Calculated properties

Compound & Space group & System & Functional & Remark & Volume [Å³ per atom] & measured \\
\hline
ordered Sc$_{0.5}$Al$_{0.5}$N & R-3m & ε_[11-20] = -1.6%, uniaxial & r2SCAN meta-GGA & - & 9.8 & - \\
CaCo$_{2}$Si$_{2}$ (calcium cobalt silicide) & I4/mmm & ε_[110] = +3%, uniaxial & BEEF-vdW & - & 15.3 & - \\
Co-Ni-Cu compound CoNi$_{3}$Cu$_{2}$ & P2/m & - & r2SCAN meta-GGA & - & 10.9 & - \\
Co-Sn-Pb compound Co$_{2}$Sn$_{3}$Pb & Fmm2 & under an applied pressure of 4 GPa & r2SCAN meta-GGA & - & 18.0 & - \\
Cu$_{2}$In$_{2}$SnSb (copper indium tin antimonide) & P-4m2 & - & TM & - & 21.0 & - \\
Ag2 Ga2 S1 Te3 & C2 & - & HISS+SOC & - & 28.0 & - \\
Cu2CdSnTe4 & I-42m & +1.6% uniaxial strain along [001] & HSE06 hybrid DFT & - & 30.6 & - \\
Ca$_{2}$PdPtGe$_{6}$ (calcium palladium platinum germanide) & Amm2 & - & GGA-PBEsol & - & 19.5 & - \\
Co-Pd compound CoPd$_{3}$ & P4/mmm & (001) in-plane biaxial strain of +2% & DFT-LDA & - & 13.5 & - \\
CuAu-ordered CuAlSe$_{2}$ & P-4m2 & ε_[110] = +0.8%, uniaxial & rVV10 & - & 21.9 & unstrained CuAlSe2 (I-42d): volume 21.54 Å³/atom (diffraction) \\
InGaZnO$_{4}$ (indium gallium zinc oxide) & R3m & (0001) in-plane biaxial strain of +2% & GGA-PBEsol & - & 11.9 & - \\
SrCu4As2 & R-3m & - & TM & - & 16.3 & volume 17.08 Å³/atom (diffraction) \\
Mn4Ru2AlGa5 & I4mm & - & PET-OMat-S (machine-learned potential) & not the ground state; doubtful: it relaxed to a cell whose proportions differ from the given one's by over 8% & 13.7 & - \\
SrS (strontium sulfide) & P6$_{3}$/mmc & - & vdW-DF3-opt1 & - & 27.0 & SrS (Fm-3m): volume 27.26 Å³/atom (diffraction) \\
Cs1 Cu1 K4 O2 Se1 & P4/mmm & ε_[001] = +0.75%, uniaxial & PBEsol+D3 & - & 28.2 & - \\
antifluorite K$_{2}$O & Fm-3m & - & MACE-MPA-0 (machine-learned potential) & - & 23.0 & volume 22.22 Å³/atom (diffraction) \\
Co-In-Sn-Bi compound CoIn$_{2}$SnBi & P3m1 & - & PET-OMat-S (machine-learned potential) & - & 25.5 & - \\
Zr-Ta compound ZrTa$_{2}$ & Fd-3m & - & PET-MAD-S 1.6 (machine-learned potential) & - & 20.4 & - \\
C1 Hf1 N3 Ta3 & Amm2 & - & SevenNet-l3i5 (machine-learned potential) & - & 11.2 & - \\
Co-Cu compound Co$_{3}$Cu & Immm & - & MACE-MPA-0 (machine-learned potential) & - & 11.2 & - \\
KLiTl2O2 & Cm & - & GGA-PBEsol & - & 21.0 & - \\
O4 P1 V1 & I4$_{1}$/amd & - & GGA-PBEsol & - & 9.7 & O4 P1 V1 (Cmcm): volume 10.65 Å³/atom (diffraction) \\
RbC & P-62m & - & GGA-PBEsol & - & 26.5 & - \\
OsO$_{4}$ (osmium oxide) & I-42m & under an applied pressure of 6 GPa & DFT-LDA & - & 11.9 & OsO4 (C2) at ambient pressure: volume 16.43 Å³/atom (diffraction) \\